First-principles data

With r²SCAN shifted to the HSE06 gap, we obtain for Mg6HfS8 [Fm-3m] a long-wavelength limit of the optical refractive index n∞ of 2.30, a high-frequency relative permittivity of 5.31, a n at 589 nm of 2.41, a reciprocal dispersive power of 17, a photon energy at which the direct absorption coefficient reaches 1 μm⁻¹ of 3.41 eV and a calculated onset energy in excess of the band gap Eg of 0.03 eV.
With r²SCAN, we obtain for HfZrRh [P4/mmm] an E_form of -0.62 eV atom⁻¹.
With r²SCAN, we obtain for MgCoAl3 [Pnma] a product of resistivity and electron mean free path along the least favourable axis of 17.9 ×10⁻¹⁶ Ω m².
With r²SCAN+U, we obtain for Ba2MnTeO6 [Fm-3m] a ⟨q_Bader⟩(Ba) of 1.60 e, a ⟨q_Bader⟩(Mn) of 1.60 e, a ⟨q_Bader⟩(Te) of 3.35 e and a ⟨q_Bader⟩(O) of -1.36 e.
Calculations on Ba2PtF6 [Cmce] with r²SCAN yield a barium electric field gradient (Vzz) of 6.46 ×10²¹ V/m², a Ba-site field-gradient asymmetry parameter of 0.35, an abs(CQ) for Ba of 36.9 MHz and a frequency of the uppermost Ba NQR line of 18.8 MHz.
Calculations on the 193Ir Mössbauer spectrum of Sc2Ir5ZnSi2 [P4/mbm] with r²SCAN yield a mean isomer shift δ with respect to metallic iridium of -0.11 mm/s.
With r²SCAN+rVV10, we obtain for Na2In2Te3Se [C2] an abs(CQ) for In of 94.1 MHz, a frequency of the uppermost In NQR line of 15.7 MHz, a selenium electric field gradient (Vzz) of -22.8 ×10²¹ V/m² and a Se-site field-gradient asymmetry parameter of 0.71.
Calculations on Rb3LiCd2F9 [P-3m1] with r²SCAN yield a μ_0M_s of 0.050 T and an electron spin polarisation at εF of -99 %.
With r²SCAN+rVV10, we obtain for CsPbBrCl2 [P4/mbm] a bulk modulus of 23.9 GPa.
With r²SCAN, we obtain for BaMg2Ag2 [I4/mmm] a ħω_p of 4.78 eV, a root mean square (RMS) electron velocity on the Fermi surface of 6.91 ×10⁵ m/s, a bulk resistivity × electron mean free path of 15.9 ×10⁻¹⁶ Ω m², a minimum plasma energy ħω_p of 4.20 eV, a Drude plasma energy (maximum over directions) of 5.04 eV and a ρλ product along the best axis of 14.4 ×10⁻¹⁶ Ω m².
Calculations on Sn(SH)I [C2/m] with r²SCAN+rVV10 yield a calculated smallest direct gap of 1.77 eV and a calculated band gap with SOC of 1.60 eV.
Calculations on CrFe3Ni6 [P21/m] with r²SCAN yield a μ_0M_s of 1.59 T and an electron spin polarisation at εF of -13 %.
Calculations on ytterbium [P63/mmc] with r²SCAN (remark: elastically unstable) yield a stiffness coefficient c11 of 25.1 GPa, a stiffness coefficient c12 of 27.7 GPa, a stiffness coefficient c13 of 3.0 GPa, a stiffness coefficient c33 of 55.9 GPa and a stiffness coefficient c44 of 8.3 GPa.
Calculations on LaHP2O7·3H2O [Aea2] with r²SCAN+rVV10 yield a number of electrons in occupied 5d states per La atom of 1.1, a barycentre of the filled part of the La 5d band referenced to the valence band edge Ev of -3.20 eV, a number of electrons in occupied 4f states per La atom of 0.2, a barycentre of the filled part of the La 4f band referenced to the valence band edge Ev of -2.12 eV, a number of electrons in occupied 1s states per H atom of 0.4 and a barycentre of the filled part of the H 1s band referenced to the valence band edge Ev of -6.49 eV.
With r²SCAN+rVV10, we obtain for K2IBr [R-3m] a me* (DOS) of 0.37 m₀, an effective density of states in the conduction band at 300 K of 5.6e+18 cm^-3, an energy offset of the second conduction band from the first of 1.67 eV, a hole effective mass of 2.8 m₀, a density-of-states mass md* for holes of 4.9 m₀ and a NV (300 K) of 2.8e+20 cm^-3.
With r²SCAN, we obtain for Zr6PdAu5 [C2/m] an abs(m_spin) on Zr (SOC) of 0.44 Bohr magnetons.
With r²SCAN shifted to the HSE06 gap, we obtain for Cs2U2O7 [C2/m] a refractive index n along [010] at λ = 589 nm of 1.87, a refractive index n for 589 nm light polarised normal to (001) of 1.95 and a refractive index na at 589 nm of 1.97.
With r²SCAN, we obtain for BaPd2Si2 [Cmcm] a density of electronic states at εF of 0.27 per eV per atom.
When Fe3Pt (Pm-3m) is measured, the volume is 12.97 Å³/atom (diffraction). Calculations on Fe3Pt [Cmcm] with r²SCAN yield a mean atomic volume of 13.0 Å³/atom.
Calculations on Y4CoSn [C2/c] with r²SCAN yield a cobalt electric field gradient (Vzz) of -0.95 ×10²¹ V/m², a Co-site field-gradient asymmetry parameter of 0.49, an abs(CQ) for Co of 9.66 MHz, a frequency of the uppermost Co NQR line of 2.02 MHz, a tin electric field gradient (Vzz) of 12.5 ×10²¹ V/m² and a Sn-site field-gradient asymmetry parameter of 0.06.
Calculations on Sc2Hf2N3 [C2/m] with r²SCAN yield a total DOS at the Fermi energy calculated with SOC of 0.28 per eV per atom and a cohesive energy Ec including the spin-orbit interaction of 6.71 eV atom⁻¹.
With r²SCAN+rVV10 shifted to the HSE06 gap, we obtain for Cs2Sn3Sb2S10 [P21/c] a long-wavelength limit of the optical refractive index n∞ of 2.40, a high-frequency relative permittivity of 5.74, a n at 589 nm of 2.58, a birefringence in the long-wavelength limit of 0.082, a birefringence (λ = 589 nm) of 0.087 and a photon energy at which the direct absorption coefficient reaches 1 μm⁻¹ of 2.75 eV.
Calculations on Gd(CN2)Cl [P21/m] with r²SCAN yield a gadolinium electric field gradient (Vzz) of -14.1 ×10²¹ V/m², a Gd-site field-gradient asymmetry parameter of 0.30, an abs(CQ) for Gd of 434 MHz, a frequency of the uppermost Gd NQR line of 220 MHz, a carbon electric field gradient (Vzz) of -4.14 ×10²¹ V/m² and a C-site field-gradient asymmetry parameter of 0.26.
With r²SCAN, we obtain for Sc6Ga2Al [P-62m] a ħω_p of 2.89 eV, a root mean square (RMS) electron velocity on the Fermi surface of 3.77 ×10⁵ m/s, a bulk resistivity × electron mean free path of 23.7 ×10⁻¹⁶ Ω m², a minimum plasma energy ħω_p of 1.39 eV, a Drude plasma energy (maximum over directions) of 4.61 eV and a ρλ product along the best axis of 10.0 ×10⁻¹⁶ Ω m².